DFT results

CsHg2S2Cl in Pmmn | r2SCAN+rVV10 | average volume per atom 30.8 Å3/atom
C12H6Br4 in C2/c | r2SCAN+rVV10 | average volume per atom 14.1 Å3/atom [experiment: volume = 14.44 Å³/atom (110 K, diffraction)]
Cs2HgRb2Sb2 in R-3m | r2SCAN+rVV10 | average volume per atom 50.4 Å3/atom
AgBa3Pt8 in R3m | r2SCAN | average volume per atom 20.3 Å3/atom
Rh3InAl2 in P4/mmm | r2SCAN | average volume per atom 14.3 Å3/atom
Eu3GdV4O16 in C222 | r2SCAN | average volume per atom 13.9 Å3/atom
ZrMn3Pt12 in P4/mmm | r2SCAN | average volume per atom 15.3 Å3/atom
As2CuSr2 in C2/m | r2SCAN+rVV10 | average volume per atom 24.6 Å3/atom